Simulation summary

* InGa5Se5S in Cm: LDA reciprocal of the direction-averaged inverse hole effective mass 0.239 m_0
* NiPtBi3 in P21/m: HSE calculated VBM–CBM gap 0.00 eV
* SrAu2Ga2Sn(11-20) slab in P-3m1, film thickness 6.8 Å: r²SCAN+SOC calculated VBM–CBM gap 0.00 eV
* InSnBi in I4mm, (100) surface, 7.2 Å film: SOGGA calculated VBM–CBM gap 0.00 eV
* ZrTiO4 in P-421m: GGA-PBEsol ΔEf -3.28 eV/atom; vs observed: ZrTiO4 (alloy, Pbcn): formation enthalpy = -2024 kJ/mol (298.15 K, oxide-melt solution calorimetry)
* Ba2Se3(010) slab in Cmc21, film thickness 8.8 Å: HSE calculated VBM–CBM gap 2.37 eV
* Sn2GeSi9 in P1, neutral point defect Sn_i, 24-site supercell, all Δμ = 0 relative to the elemental phases: SCAN (remark: doubtful: it includes the strain energy of another functional's geometry) energy of formation 3.89 eV
* Hf4NbC5(100) slab in I4/m, film thickness 3.6 Å: GGA-PBEsol surface formation energy 2.92 J m⁻²